* cubic SrTiO3 in Pm-3m, +2% biaxial strain in the (111) plane: GW (G₀W₀@LDA) theoretical smallest direct gap 3.398 eV; vs experiment: unstrained SrTiO3 (cubic perovskite, Pm-3m): smallest direct gap 3.77 eV (single crystal, 300 K, spectroscopic ellipsometry)
* Zr₃Mo₂CrN₆ in P3m1: SevenNet-0 (machine-learned potential) (remark: not the ground state; without LO-TO splitting) highest Γ-point phonon frequency 633 cm^-1
* Rh₃Ge in Pm3̄m: PET-OMat-S (machine-learned potential) (remark: without LO-TO splitting) highest Γ-point phonon frequency 221 cm^-1
* GaSn₂ in Fm3̄m: PW91 mean atomic volume 27.7 A^3/atom
* AuAg₂In₃ in Amm2, ε_[100] = +2%, uniaxial: PBE mean density of states in a window of roughly ±0.2 eV centred on EF 0.292 states/eV per atom
* Ag₃AsSe₃ in R3c, +0.75% (0001) biaxial strain: mBJ (remark: doubtful: the k-points may have missed a band edge, or a crossing of bands) me* 0.76 m0
* HfPd₅ in F4̄3m, at 10 GPa: LDA mean density of states in a window of roughly ±0.2 eV centred on EF 0.663 states/eV per atom
* CuCrSi2O6 in C222: PBE+U magnetic moment per atom 0.30 Bohr magnetons per atom
* Ba₂MgCl₆ in P3̄m1: AM05 me* 0.51 m0
* VSSe in P6̄m2, +2% (0001) biaxial strain: PBE mean density of states in a window of roughly ±0.2 eV centred on EF 0.477 states/eV per atom, spin polarization around the Fermi energy -38.24 %, highest spin moment of any atom 0.729 μ_B
* NbRu₃O₈ in Cmmm: GFN1-xTB (tight binding) G_VRH 62.69 GPa, isotropic Young's modulus in the Voigt–Reuss–Hill (VRH) scheme 165.0 GPa
* CuFeGe2O6 in C222: r2SCAN magnetic moment per atom 0.50 Bohr magnetons per atom
* LiIn₂ in P3̄m1: PBE D_calc 5.673 g/cm³, mean nearest-neighbour distance 2.989 angstrom, a-axis lattice constant 3.331 angstrom, unit cell dimension c 7.207 angstrom, mean distance between the indium site and the 12 closest atoms 3.228 angstrom
* CuVP₂O₈ in P2₁/m: PBE+U highest spin moment of any atom 1.100 μ_B
* cristobalite-like BAsO₄: PBE lowest zone-centre optic mode frequency (negative when imaginary) 198.2 cm^-1, mean clamped-ion dielectric constant 3.063, long-wavelength refractive index n∞ averaged over polarisation directions 1.750, Δn (ne − no) 0.026; vs experiment: refractive index 1.68 (tetragonal, at 589 nm)
* Fe2CoNi5 in Pmmm: PBEsol magnetic moment per atom 1.29 Bohr magnetons per atom
* beta-Si₃N₄, +2% (0001) biaxial strain: PBEsol (remark: doubtful) me* 0.82 m0; vs experiment: Si3N4 (amorphous): electron mass 0.5 m_e (film, approximate value)
* 2H-WSe₂ in P6₃/mmc, (0001) in-plane biaxial strain of -3%, no out-of-plane cell relaxation: PBE+D3(BJ) mean nearest-neighbour distance 2.518 angstrom, shortest Se nearest-neighbour distance 2.518 angstrom, maximum distance from Se to its first-shell neighbors 2.518 angstrom
* BaMnSb₂ in I4/mmm: PBEsol D_calc 6.244 g/cm³, mean nearest-neighbour distance 3.001 angstrom, a-axis lattice constant 4.385 angstrom, unit cell dimension c 24.11 angstrom, average distance from the Sb site to the atoms in its nearest-neighbour shell 3.107 angstrom; vs experiment: a = 4.53, c = 24.34 Å (D023)
* Zr2PtNiSi2 in P21/m: PBEsol ΔEf -1.11 eV per atom
* Ta₃VC₄ in P2₁/m, +2% (001) biaxial strain: PET-OMAD-S (machine-learned potential) strain-induced change in total energy 12.19 meV per atom, average in-plane stress (σxx + σyy)/2 (tensile > 0) 9.216 GPa
* cubic PbTiO₃ in Pm3̄m, at 16 GPa: PBE lowest zone-centre optic mode frequency (negative when imaginary) -98.31 cm^-1
* LaLuAl₂O₆ in P4/mmm: SevenNet-0 (machine-learned potential) G_VRH 108.8 GPa, isotropic Young's modulus in the Voigt–Reuss–Hill (VRH) scheme 275.8 GPa, elastic tensor component C11 333.2 GPa, elastic tensor component C12 135.7 GPa, elastic tensor component C13 124.3 GPa, elastic tensor component C33 347.5 GPa
* TaNbC₂ in P6̄m2: optB88-vdW lowest zone-centre optic mode frequency (negative when imaginary) 110.9 cm^-1
* HfNbTi₂Si₄ in Pmmm: PET-OMat-S (machine-learned potential) (remark: without LO-TO splitting) highest Γ-point phonon frequency 376 cm^-1
* RhCu₅Al₆ in Pmmm: rev-vdW-DF2 (remark: doubtful: it includes the strain energy of another functional's geometry) ΔEf -0.34 eV per atom
* W₂MoGeSi₅ in Cm: SevenNet-0 (machine-learned potential) bulk modulus K 203 GPa
* Bi2RuFeO6 in R3: vdW-DF-cx theoretical E_gap 0.00 eV
* Y₂InGaO₆ in P6̄m2: SevenNet-0 (machine-learned potential) ΔEf -2.66 eV per atom
* NiCuAl₂ in P4/mmm, -3% (110) biaxial strain: MACE-MPA-0 (machine-learned potential) strain-induced change in total energy 21.34 meV per atom, average in-plane stress (σxx + σyy)/2 (tensile > 0) -9.772 GPa
* zincblende SiGe, shear strain of +5.4% between the [110] and [001] directions: r2SCAN mean nearest-neighbour distance 2.371 angstrom, shortest Ge nearest-neighbour distance 2.371 angstrom, maximum distance from Ge to its first-shell neighbors 2.434 angstrom
* Mg₆S₅Se in P3m1: MACE-MPA-0 (machine-learned potential) mean atomic volume 23.9 A^3/atom